Computed values

- yttrium monocarbide (YC) [Cmcm]: HSE06 mean atomic volume 16.0 Å³/atom
- Ba3Ga2Ge2 [Immm]: PBEsol mean atomic volume 30.0 Å³/atom
- NbMoB2 [Amm2]: PBEsol mean atomic volume 10.7 Å³/atom
- Zn2SeO [P-4m2]: PBEsol mean atomic volume 16.3 Å³/atom
- Mo2Fe3Al [P4/mmm]: PET-OMat-S (machine-learned potential) mean atomic volume 12.9 Å³/atom
- carbon dioxide (CO2) [P42/mnm]: LDA mean atomic volume 12.3 Å³/atom; vs experimental value: CO2 (Pa-3): volume = 14.82 Å³/atom (150 K, diffraction)
- epsilon-oxygen [C2/m], at 6 GPa: optB88-vdW mean atomic volume 9.6 Å³/atom
- Zr6CN5 [C2/m]: r²SCAN mean atomic volume 12.2 Å³/atom
- Li2BeSnSe4 [I-4], at 1 GPa: PET-MAD-S 1.6 (machine-learned potential) mean atomic volume 22.6 Å³/atom
- NbNi5 [C2/m]: PBEsol mean atomic volume 11.4 Å³/atom
- Ti2Ni2SiGe [P21/m], at 4 GPa: r²SCAN mean atomic volume 13.0 Å³/atom
- AgCu [R-3m], -0.75% uniaxial strain along [0001]: MEAM (force field) mean atomic volume 14.7 Å³/atom
- IrCo3Si8 [Cmmm]: r²SCAN mean atomic volume 13.2 Å³/atom
- NbNiSi [Imma]: r²SCAN mean atomic volume 13.0 Å³/atom
- C8H12S4 [P-1]: PBEsol+D3(BJ) mean atomic volume 9.9 Å³/atom
- C14H18Br2N2Pd [P-1], at 6 GPa: rVV10 mean atomic volume 8.2 Å³/atom; vs experimental value: C14H18Br2N2Pd (P-1) at ambient pressure: volume = 10.39 Å³/atom (100 K, diffraction)